Calculated properties

Ge₂S₃Te (space group P3m1) | PBE+D3(BJ) | density 4.847 g/cm³ | mean NN distance 2.511 Å | lattice constant a 3.435 Å | c-axis length 12.37 Å | mean Ge-site bond distance (CN = 6) 2.563 Å
intermetallic Co₂PtPd₃Ni₆ (space group Pmm2) | DFT (PBE) | density of states N(E) averaged over approximately EF ± 0.4 eV 1.401 states/eV per atom | near-EF spin polarization -70.02 % | largest local magnetic moment (spin contribution) 2.012 Bohr magnetons
PdCuIn4 (space group I422) | PET-OMat-S (machine-learned potential) | V/N 20.6 Å^3/atom
tetragonal BiOBr, +1.5% uniaxial strain along [100] | r2SCAN+D4 | V/N 21.1 Å^3/atom [observed: unstrained BiOBr (P4/nmm): volume 20.64 Å³/atom (diffraction)]
zirconium scandium silicide (Zr₃Sc₅Si₈) (space group C2) | DFT (PBE) | density of states N(E) averaged over approximately EF ± 0.4 eV 0.489 states/eV per atom
Sc3AlB2N6 (space group Cm) | HSE06 hybrid DFT | calculated direct gap Eg,dir 3.290 eV
NbP (space group P63/mmc) | DFT (PBE) | single-crystal elastic constant C13 143.3 GPa | single-crystal elastic constant C33 253.7 GPa | single-crystal elastic constant C44 80.68 GPa | Voigt-Reuss-Hill Poisson ratio ν_VRH 0.335 | longitudinal acoustic velocity (polycrystalline average) 6.377 km s⁻¹ | polycrystalline transverse sound velocity 3.176 km s⁻¹
ZrHfSiO6 (space group P2), at 0.5 GPa | optB88-vdW | electron band mass 0.60 m0